Computed values

| Formula | Symmetry | Functional | Result | measured |
|---|---|---|---|---|
| SrCaCd2O4 | Cmmm | r2SCAN with independent particles and HSE06's gap, at long wavelengths | zero-frequency birefringence at the independent-particle level 0.016; static refractive index in the independent-particle approximation 2.11 | - |
| Pb3(BO3)2 | C2/m | r2SCAN with independent particles and HSE06's gap, at long wavelengths | zero-frequency birefringence at the independent-particle level 0.118; static refractive index in the independent-particle approximation 2.01 | - |
| gamma-magnesium dihydride | - | r2SCAN with independent particles and HSE06's gap, at long wavelengths | zero-frequency birefringence at the independent-particle level 0.017; static refractive index in the independent-particle approximation 1.87 | MgH2 (alpha, rutile type, P42/mnm): refractive index = 1.96 (at 589.3 nm, along c, optical measurement) |
| Ge3TeSe2 | P3m1 | r2SCAN with independent particles and HSE06's gap, at long wavelengths | zero-frequency birefringence at the independent-particle level 0.337; static refractive index in the independent-particle approximation 5.21 | - |
| Sb2Te3 | C2/m | r2SCAN+D4 with independent particles and HSE06's gap, at long wavelengths | zero-frequency birefringence at the independent-particle level 1.183; static refractive index in the independent-particle approximation 4.88 | Sb2Te3 (trigonal, R-3m): refractive index = 9 |
| copper(II) orthoarsenate (Cu3(AsO4)2) | P-1 | r2SCAN+U with independent particles and r2SCAN+U's gap, at long wavelengths | zero-frequency birefringence at the independent-particle level 0.188; static refractive index in the independent-particle approximation 2.04 | Cu3(AsO4)2 (lammerite, P21/c): refractive index = 1.9 (at 589 nm) |
| Ba2MgH6 | P-3m1 | r2SCAN with independent particles and HSE06's gap, at long wavelengths | zero-frequency birefringence at the independent-particle level 0.023; static refractive index in the independent-particle approximation 2.05 | - |
| Sr2Sn | Pnma | r2SCAN with independent particles and HSE06's gap, at long wavelengths | zero-frequency birefringence at the independent-particle level 0.061; static refractive index in the independent-particle approximation 3.79 | - |
| manganese metagermanate ilmenite | - | r2SCAN with independent particles and HSE06's gap, at long wavelengths | zero-frequency birefringence at the independent-particle level 0.022; static refractive index in the independent-particle approximation 1.94 | MnGeO3 (orthopyroxene (enstatite type), Pbca): refractive index = 1.834 (single crystal, at 589 nm, greatest principal value) |
| zavaritskite (bismuthyl fluoride) | - | r2SCAN with independent particles and HSE06's gap, at long wavelengths | zero-frequency birefringence at the independent-particle level 0.092; static refractive index in the independent-particle approximation 2.13 | refractive index = 2.213 (zavaritskite, at 589 nm) |
| Sr3CdO4 | Pm-3m | an independent-particle absorption spectrum (r2SCAN+rVV10, shifted to HSE06's gap) | zero-frequency birefringence at the independent-particle level 0.000; polarization anisotropy of the absorption onset 0.00 eV; static refractive index in the independent-particle approximation 2.01; independent-particle electronic dielectric constant 4.03; calculated energy of the absorption threshold above the fundamental gap 0.57 eV | - |
| In2AlAs3 | I-4m2 | r2SCAN+rVV10 with independent particles and HSE06's gap, at long wavelengths | zero-frequency birefringence at the independent-particle level 0.004; static refractive index in the independent-particle approximation 3.17 | - |
| orthorhombic indium(III) molybdate | - | r2SCAN with independent particles and HSE06's gap, at long wavelengths | zero-frequency birefringence at the independent-particle level 0.008; static refractive index in the independent-particle approximation 1.82 | - |
| Cs2LiNbSe4 | Fddd | r2SCAN+rVV10 with independent particles and HSE06's gap, at long wavelengths | zero-frequency birefringence at the independent-particle level 0.067; static refractive index in the independent-particle approximation 2.16 | - |
| CaY2Ge4O12 | Cmme | r2SCAN with independent particles and HSE06's gap, at long wavelengths | zero-frequency birefringence at the independent-particle level 0.018; static refractive index in the independent-particle approximation 1.77 | - |
| Rb3BiO3 | P213 | r2SCAN with independent particles and HSE06's gap, at long wavelengths | zero-frequency birefringence at the independent-particle level 0.000; static refractive index in the independent-particle approximation 1.79 | - |
| La2MgTiO6 | P21/c | r2SCAN with independent particles and HSE06's gap, at long wavelengths | zero-frequency birefringence at the independent-particle level 0.026; static refractive index in the independent-particle approximation 2.10 | - |
| CaAlSiH | P3m1 | r2SCAN+rVV10 with independent particles and HSE06's gap, at long wavelengths | zero-frequency birefringence at the independent-particle level 0.223; static refractive index in the independent-particle approximation 3.46 | - |
| CuZn2AlS4 | I-42m | r2SCAN+rVV10 with independent particles and HSE06's gap, at long wavelengths | zero-frequency birefringence at the independent-particle level 0.008; static refractive index in the independent-particle approximation 2.32 | - |
| C-type scandium sesquioxide | - | r2SCAN with independent particles and HSE06's gap, at long wavelengths | zero-frequency birefringence at the independent-particle level 0.000; static refractive index in the independent-particle approximation 1.98 | refractive index = 1.9943 (single crystal, at 589.3 nm, small-prism refractometry) |
| MgCd4Se5 | I-4 | r2SCAN with independent particles and G0W0's gap, at long wavelengths | zero-frequency birefringence at the independent-particle level 0.001; static refractive index in the independent-particle approximation 2.33 | - |
| orthorhombic copper(II) niobate | - | r2SCAN+U with independent particles and r2SCAN+U's gap, at long wavelengths | zero-frequency birefringence at the independent-particle level 0.068; static refractive index in the independent-particle approximation 2.41 | - |
| Bi2WO6 | Aea2 | r2SCAN with independent particles and HSE06's gap, at long wavelengths | zero-frequency birefringence at the independent-particle level 0.054; static refractive index in the independent-particle approximation 2.30 | - |
| Mg4Te3S | Pmm2 | r2SCAN+rVV10 with independent particles and HSE06's gap, at long wavelengths | zero-frequency birefringence at the independent-particle level 0.013; static refractive index in the independent-particle approximation 2.22 | - |